DFT results

Within HISS, Na4Au2PBi (space group Amm2) (remark: without LO-TO splitting) is found to have an ω_max(Γ) of 324 cm^-1.

Within LAK, In4AuCu (space group P4/mmm) is found to have a near-Fermi-level density of states (DOS, window half-width ≈ 0.2 eV) of 0.309 states/eV per atom.

Within PBEsol, Cu6AgIr (space group P4/mmm) (remark: without LO-TO splitting) is found to have an ω_max(Γ) of 240 cm^-1.

Within LDA, CoB (space group Cmcm) is found to have a near-Fermi-level density of states (DOS, window half-width ≈ 0.2 eV) of 0.354 states/eV per atom and a mean Fermi speed of 3.214 10⁵ m/s.

LiNaTeO4 (space group I-4) was studied in MACE-MPA-0 (machine-learned potential) (remark: doubtful: it relaxed to a cell whose proportions differ from the given one's by over 8%), where its G_Hill equals 12.23 GPa, its VRH Young's modulus equals 32.39 GPa, its second-order elastic constant C11 equals 54.76 GPa, its second-order elastic constant C12 equals 22.56 GPa, its second-order elastic constant C13 equals 25.23 GPa and its second-order elastic constant C33 equals 31.67 GPa.

Within PET-MAD-S 1.6 (machine-learned potential), GaTl2AgF6 (space group P-3m1) is found to have a V/N of 18 Å^3/atom.

NiFe2 (space group C2/m) was studied in r²SCAN, where its V/N equals 12 Å^3/atom.

SnAuIrHf (space group I-4m2) was studied in PBEsol (remark: without LO-TO splitting), where its ω_max(Γ) equals 157 cm^-1.

Within EV93, TiWSiGe3 (space group Amm2) is found to have a near-Fermi-level density of states (DOS, window half-width ≈ 0.2 eV) of 0.382 states/eV per atom.

Pb3Zn2S3Se2 (space group R-3m) was studied in PET-MAD-S 1.6 (machine-learned potential), where its second-order elastic constant C11 equals 73.81 GPa, its second-order elastic constant C12 equals 66.15 GPa, its second-order elastic constant C13 equals 47.66 GPa, its second-order elastic constant C33 equals 108.1 GPa and its second-order elastic constant C44 equals 24.05 GPa.

KOsF6 (space group R-3) was studied in vdW-DF-cx, where its magnetization M equals 0.4 μB/atom.

Within HSE06, ScLaO3 (space group R3c) (on the lattice of YScO3) is found to have a theoretical E_gap of 6.1 eV. In the lab, unstrained ScLaO3 (Pnma) shows a band gap of 6.0 eV (onset of optical conductivity).